Calculated properties

PET-OMAD-S (machine-learned potential) gives LiTiRhPb intermetallic (F-43m) a longitudinal sound speed in the polycrystalline material of 4.307 km/s, a speed of sound (shear waves, polycrystal) of 2.025 km/s and a Debye characteristic temperature from elastic data of 270.6 K.
DFT-r2SCAN predicts that InGaTe5 (I-4) has a longitudinal sound speed in the polycrystalline material of 2.595 km/s, a speed of sound (shear waves, polycrystal) of 1.652 km/s and a Debye characteristic temperature from elastic data of 166.2 K.
HISS gives HfZnCuAl intermetallic (F-43m) a longitudinal sound speed in the polycrystalline material of 4.563 km/s, a speed of sound (shear waves, polycrystal) of 2.260 km/s and a Debye characteristic temperature from elastic data of 303.2 K.
DFT-PBEsol predicts that V5Al intermetallic (Cmmm) has a longitudinal sound speed in the polycrystalline material of 6.720 km/s, a speed of sound (shear waves, polycrystal) of 3.319 km/s and a Debye characteristic temperature from elastic data of 468.2 K.
DFT-PBEsol predicts that K2VBr3F (Immm) (remark: not the ground state) has a longitudinal sound speed in the polycrystalline material of 3.450 km/s, a speed of sound (shear waves, polycrystal) of 1.699 km/s and a Debye characteristic temperature from elastic data of 192.5 K.
DFT-PBEsol gives ordered LiIn0.5Al0.5SeS (C2) a longitudinal sound speed in the polycrystalline material of 4.227 km/s, a speed of sound (shear waves, polycrystal) of 2.210 km/s and a Debye characteristic temperature from elastic data of 260.6 K.
PET-MAD-S 1.6 (machine-learned potential) gives K2WO4 (Fd-3m) a longitudinal sound speed in the polycrystalline material of 4.120 km/s, a speed of sound (shear waves, polycrystal) of 2.288 km/s and a Debye characteristic temperature from elastic data of 292.0 K.
DFT-r2SCAN gives Sr2Br3Cl (P-4m2) a longitudinal sound speed in the polycrystalline material of 3.492 km/s, a speed of sound (shear waves, polycrystal) of 1.672 km/s and a Debye characteristic temperature from elastic data of 175.3 K.
DFT-PBEsol gives TaTi2MoP4 (tantalum titanium molybdenum phosphide) (Pmm2) a longitudinal sound speed in the polycrystalline material of 6.833 km/s, a speed of sound (shear waves, polycrystal) of 3.964 km/s and a Debye characteristic temperature from elastic data of 532.3 K.
DFT-HSE06 gives ordered Ba0.5Sr0.5Ru2GeAs0.5P0.5 (Amm2) a longitudinal sound speed in the polycrystalline material of 4.615 km/s, a speed of sound (shear waves, polycrystal) of 2.877 km/s and a Debye characteristic temperature from elastic data of 349.7 K.
DFT-PBEsol predicts that CaTlSbBr5Cl (P1) has a longitudinal sound speed in the polycrystalline material of 2.277 km/s, a speed of sound (shear waves, polycrystal) of 1.106 km/s and a Debye characteristic temperature from elastic data of 113.0 K.
DFT-PBEsol gives ordered Mg0.25Cd0.25Zn0.5 (Cmmm) a longitudinal sound speed in the polycrystalline material of 3.613 km/s, a speed of sound (shear waves, polycrystal) of 1.618 km/s and a Debye characteristic temperature from elastic data of 209.1 K.
rev-vdW-DF2 predicts that BaSe3 (barium selenide) (P4/mbm) has a longitudinal sound speed in the polycrystalline material of 3.797 km/s, a speed of sound (shear waves, polycrystal) of 2.196 km/s and a Debye characteristic temperature from elastic data of 239.6 K.
In experiments on KBr (Fm-3m), the longitudinal speed of sound is 3.08 km/s (at 298 K), the transverse speed of sound is 1.685 km/s (NaCl structure, polycrystal, derived from elastic constants and density, VRH average) and the Debye temperature is 177 K (calorimetric, low-temperature limit). DFT-r2SCAN predicts that rock-salt KBr (Fm-3m) has a longitudinal sound speed in the polycrystalline material of 3.175 km/s, a speed of sound (shear waves, polycrystal) of 1.779 km/s and a Debye characteristic temperature from elastic data of 178.4 K.
MACE-MPA-0 (machine-learned potential) predicts that ScPdAg4 intermetallic (F-43m) has a longitudinal sound speed in the polycrystalline material of 3.560 km/s, a speed of sound (shear waves, polycrystal) of 1.143 km/s and a Debye characteristic temperature from elastic data of 145.8 K.
MACE-MPA-0 (machine-learned potential) gives SrLaAgIn intermetallic (F-43m) a longitudinal sound speed in the polycrystalline material of 3.228 km/s, a speed of sound (shear waves, polycrystal) of 1.772 km/s and a Debye characteristic temperature from elastic data of 188.2 K.